TiSn3S6Se2 (C2), at 0.5 GPa by LDA → volume 22.0 Å³/atom
CrFe3 (Pm-3n) by r2SCAN (remark: doubtful) → volume 12.2 Å³/atom
rock-salt CdS by HSE06 → volume 20.3 Å³/atom; vs observed: CdS (F-43m): volume 24.81 Å³/atom (diffraction)
NbW2AgAl5 (C2) by MACE-MPA-0 (machine-learned potential) → volume 15.9 Å³/atom
CrRu2MgZn (Pmmn), +0.75% biaxial strain in the (100) plane by HSEsol → volume 13.8 Å³/atom
antifluorite Mg2Ge, -1% uniaxial strain along [001] by HSE06 → volume 21.4 Å³/atom
Y3Ta2N5O2 (I4/mmm) by MACE-MPA-0 (machine-learned potential) → volume 13.5 Å³/atom
Pb4SSe2Te (R3m), R3m order with 20% unlike pairs by HSE06 → volume 29.9 Å³/atom
Si (Ia-3), -3% uniaxial strain along [110] by GFN1-xTB (tight binding) → volume 19.9 Å³/atom; vs observed: unstrained Si (Ia-3): volume 18.26 Å³/atom (diffraction)
PbMgSn2S4 (Cmmm) by TM → volume 22.8 Å³/atom
PbCd4Se5 (I-4) by PBEsol → volume 30.1 Å³/atom
BeCd3TeS3 (Amm2) by BEEF-vdW → volume 25.5 Å³/atom